{"formula": "PbIn₂Cl₂Br₂", "sg": "C2/m, no. 12", "xc": "r2SCAN+rVV10", "volume [Å³ per atom]": 32.8}
{"formula": "MnFe11Pt2Pd2", "sg": "Amm2", "case": "-0.8% biaxial strain in the (100) plane", "xc": "DFT-PBEsol", "volume [Å³ per atom]": 12.4}
{"formula": "La2Cu2O5", "sg": "Pbam", "case": "-0.8% biaxial strain in the (100) plane", "xc": "DFT-HSE06", "volume [Å³ per atom]": 12.4, "experiment": "unstrained La2Cu2O5 (Pbam): volume 12.44 Å³/atom (10 K, diffraction)"}
{"formula": "B₂NP", "sg": "P3m1, no. 156", "xc": "rev-vdW-DF2", "volume [Å³ per atom]": 11.0}
{"formula": "SnZn₂Se₄", "sg": "I-42m, no. 121", "xc": "MS1", "volume [Å³ per atom]": 26.1}
{"formula": "C₂₀H₁₆Br₂", "sg": "P-1, no. 2", "case": "under 3 GPa pressure", "xc": "PET-OMat-S+D3(BJ) (machine-learned potential)", "volume [Å³ per atom]": 8.8, "experiment": "C20H16Br2 (P-1) at ambient pressure: volume 10.60 Å³/atom (133 K, diffraction)"}
{"formula": "Pr₂S₂Te", "sg": "I4/mmm, no. 139", "xc": "MACE-MPA-0 (machine-learned potential)", "volume [Å³ per atom]": 30.8}
{"formula": "Ge₂ZnO₃", "sg": "P2₁/m, no. 11", "xc": "rev-vdW-DF2", "volume [Å³ per atom]": 14.9}
{"formula": "Ru₈Ge", "sg": "I4/mmm, no. 139", "xc": "DFT-PBEsol", "volume [Å³ per atom]": 13.5}
{"formula": "Lu₂MgS₃", "sg": "P-3m1, no. 164", "xc": "PET-OMat-S (machine-learned potential)", "volume [Å³ per atom]": 19.1}
{"formula": "scheelite-type WBaO₄", "xc": "SevenNet-l3i5 (machine-learned potential)", "volume [Å³ per atom]": 17.7}
{"formula": "La2Lu2In2O", "sg": "I4/mmm", "xc": "MACE-MPA-0 (machine-learned potential)", "volume [Å³ per atom]": 26.2}
{"formula": "Al", "sg": "R-3m, no. 166", "xc": "HSE12s", "volume [Å³ per atom]": 16.4, "experiment": "Al (Fm-3m): volume 16.41 Å³/atom (diffraction)"}
{"formula": "Al₃Ni₃RuTi", "sg": "Amm2, no. 38", "case": "[100] axis strained uniaxially by -0.8%", "xc": "SevenNet-l3i5 (machine-learned potential)", "volume [Å³ per atom]": 12.9}
{"formula": "Cu₅Rh", "sg": "C2/m, no. 12", "xc": "PET-OMat-S (machine-learned potential)", "volume [Å³ per atom]": 12.3}
{"formula": "ScY₄Sb₅", "sg": "I4/m, no. 87", "xc": "DFT-r2SCAN", "volume [Å³ per atom]": 29.1}
{"formula": "Al₅Co₄Ta", "sg": "P4/mmm, no. 123", "case": "-0.5% isotropic strain within the (001) plane", "xc": "vdW-DF2", "volume [Å³ per atom]": 13.1}
{"formula": "Pd2PtCu5", "sg": "Cmmm", "xc": "DFT-PBEsol", "volume [Å³ per atom]": 12.8}
{"formula": "VTaSr₄N₂O₆", "sg": "Amm2, no. 38", "xc": "DFT-HSE06", "volume [Å³ per atom]": 14.1}
{"formula": "Hf3Co", "sg": "Cmcm", "xc": "PET-OMat-S (machine-learned potential)", "volume [Å³ per atom]": 19.2}
{"formula": "ZnAg₂GeS₂Se₂", "sg": "Fmm2, no. 42", "xc": "r2SCAN0", "volume [Å³ per atom]": 23.0}
{"formula": "La₄Mg₃Ge", "sg": "P4/mmm, no. 123", "case": "+1% isotropic strain within the (110) plane", "xc": "PET-OMAD-S (machine-learned potential)", "volume [Å³ per atom]": 29.0}
{"formula": "ULi₄Rb₂O₆", "sg": "P-3m1, no. 164", "xc": "r2SCAN+D3(BJ)-ATM", "volume [Å³ per atom]": 13.8}
{"formula": "Mg6Ni8ZnCd", "sg": "Cmmm", "xc": "DFT-PBEsol", "volume [Å³ per atom]": 13.4}